Simulation summary

## PrCoO3 (Pnma)
r2SCAN+U results
remark: 4f moments left out
magnetic moment per atom: 0.00 Bohr magnetons per atom

## Ag3CrClO4 (No. 129)
PBE results
volume: 16.5 Å³/atom
observed: volume 16.10 Å³/atom (293 K, diffraction)

## sodium tetrachlorocobaltate (No. 62)
r2SCAN+U results
degree of spin polarisation of a current flowing in the best direction: 0.0 %
largest altermagnetic band splitting: 0.00 eV
mean altermagnetic spin-splitting energy ⟨ΔE⟩: 0.000 eV
stabilization energy of the best altermagnetic state over the best non-altermagnetic state: -0.4 meV per magnetic atom

## TlIrSe2 (No. 166)
r2SCAN results
volume: 23.2 Å³/atom